Computed values

With DFT-PBE, we obtain for CuGaSSe (I212121) a unit-cell parameter a of 5.515 angstrom, a cell length b of 5.552 angstrom and a unit-cell edge length c of 11.01 angstrom.

Calculations on Cl substituting for Te (site 2 of 3) in WMoSeTe3 (P-3m1) (1 in 18) with rev-vdW-DF2 yield a unit-cell parameter a of 3.461 angstrom, a unit-cell edge length c of 27.61 angstrom, a ⟨d⟩ from the doped site to its 3 NNs of 2.498 angstrom and a relative change in volume per atom of -1.085 %.

Calculations on a substitutional Ti impurity at the Sc site (Ti_Sc) (site 3 of 3) in monoclinic Sc3Zn2InO8 (Cm, no. 8) (1 out of 6) with DFT-PBEsol yield a unit-cell parameter a of 17.53 angstrom, a cell length b of 3.351 angstrom, a unit-cell edge length c of 5.842 angstrom, a ⟨d⟩ from the doped site to its 5 NNs of 1.913 angstrom and a relative change in volume per atom of -1.141 %.

Calculations on a substitutional S impurity at the N site (S_N) (site 2 of 2) in orthorhombic Zr4CN3 (Cmmm, no. 65) (1 out of 12) with DFT-PBE yield a unit-cell parameter a of 6.610 angstrom, a cell length b of 9.346 angstrom, a unit-cell edge length c of 3.295 angstrom, a ⟨d⟩ from the doped site to its 6 NNs of 2.490 angstrom and a relative change in volume per atom of 2.942 %.

Calculations on tetragonal Pb4CdSe5 (I4/mmm, no. 139) with DFT-PBEsol yield a unit-cell parameter a of 4.279 angstrom and a unit-cell edge length c of 29.88 angstrom.

With DFT-PBEsol, we obtain for a substitutional Si impurity at the Al site (Si_Al) in cubic CoAl (P2_13, no. 198) (x_Si = 25%) a unit-cell parameter a of 4.503 angstrom, a ⟨d⟩ from the doped site to its 13 NNs of 2.580 angstrom and a relative change in volume per atom of -2.758 %.

With DFT-PBEsol, we obtain for a substitutional F impurity at the O site (F_O) in tetragonal InLiO (P4/mmm, no. 123) (1 out of 8) a unit-cell parameter a of 2.964 angstrom, a unit-cell edge length c of 4.560 angstrom, a ⟨d⟩ from the doped site to its 6 NNs of 2.265 angstrom and a relative change in volume per atom of 1.345 %.

With DFT-PBE, we obtain for BaPSe3 (P21/c) a unit-cell parameter a of 7.143 angstrom, a cell length b of 8.129 angstrom, a unit-cell edge length c of 12.50 angstrom, a mass per unit volume of 4.460 g/cm^3, a mean distance to the closest neighbouring atom of 2.439 angstrom and a ∠(a, c) of the conventional cell of 123.7 °. Experimentally, it has a = 7.046 Å (single crystal, single-crystal X-ray diffraction, on the paper's own axes).

Calculations on rhombohedral Ca3SiO5 (R3m) with DFT-PBE yield a unit-cell parameter a of 7.189 angstrom and a unit-cell edge length c of 25.48 angstrom. In experiments on it, a = 7.15, c = 25.56 Å (hatrurite).

With DFT-PBEsol, we obtain for α-Nb2C (Pnma, no. 62) a unit-cell parameter a of 10.85 angstrom, a cell length b of 3.068 angstrom, a unit-cell edge length c of 4.941 angstrom, a mass per unit volume of 7.986 g/cm^3, a mean distance to the closest neighbouring atom of 2.163 angstrom and a minimum nearest-neighbour distance of 2.163 angstrom. Experiment gives Nb2C (orthorhombic) a density of 7.85 g/cm³ (theoretical (fully dense)).

With DFT-PBE, we obtain for Sc2AlN3 (I4/mmm) a unit-cell parameter a of 3.129 angstrom and a unit-cell edge length c of 13.07 angstrom.

With DFT-PBE, we obtain for In (Fm-3m) a unit-cell parameter a of 4.801 angstrom, a mass per unit volume of 6.893 g/cm^3, a mean distance to the closest neighbouring atom of 3.395 angstrom and a mean nearest-neighbour (NN) distance of indium for a coordination number of 12 of 3.395 angstrom. In the lab, In (face-centred tetragonal, I4/mmm) shows a density of 7.31 g/cm³ (293 K).